DFT results

LDA predicts that rhombohedral ordered Cd0.5Zn0.5S [R3m] has an atomic volume of 21.4 Å³ per atom.
r2SCAN gives ScGa2 [Fd-3m] an atomic volume of 17.2 Å³ per atom. In the lab, ScGa2 (Imma) shows a volume of 18.06 Å³/atom (diffraction).
MACE-MPA-0 (machine-learned potential) gives orthorhombic Cu3AsSe4 [Fmm2] an atomic volume of 22.2 Å³ per atom.
PBE gives ST12 Ge an atomic volume of 21.6 Å³ per atom. Measurements on it find a volume of 20.45 Å³/atom (diffraction).
PBEsol gives Cu2S [P43212] an atomic volume of 14.1 Å³ per atom. In the lab, Cu2S (P43212) shows a volume of 15.02 Å³/atom (diffraction).
MACE-MPA-0 (machine-learned potential) predicts that cubic Li8Cd4Sn3Pd [Pm-3m] has an atomic volume of 18.0 Å³ per atom.
PBE predicts that monoclinic In2GaAlAs4 [Cm] has an atomic volume of 26.4 Å³ per atom.
MACE-MPA-0 (machine-learned potential) gives Ba2TiSnO6 [P4/mmm] an atomic volume of 13.8 Å³ per atom.
PBE predicts that rhombohedral InAlGa2O6 [R3] has an atomic volume of 10.4 Å³ per atom.
PBEsol gives orthorhombic TiNbGe4 [F222] an atomic volume of 15.7 Å³ per atom.
r2SCAN predicts that C54 TiSi2 [Fddd] has an atomic volume of 14.0 Å³ per atom. When TiSi2 (Fddd) is measured, the volume is 14.14 Å³/atom (diffraction).
r2SCAN predicts that SnHf2SiO8 [Imm2] has an atomic volume of 11.2 Å³ per atom.
PBE+D3(BJ) gives HfSeTe [P3m1] an atomic volume of 26.5 Å³ per atom.
PET-OMat-S (machine-learned potential) gives orthorhombic AuCuIn8 [C222] an atomic volume of 25.1 Å³ per atom.
LDA gives orthorhombic TiNbMo2 [Imm2] an atomic volume of 15.7 Å³ per atom.
PBEsol gives trigonal ordered Ga0.5Al0.5N [P3m1] an atomic volume of 10.9 Å³ per atom.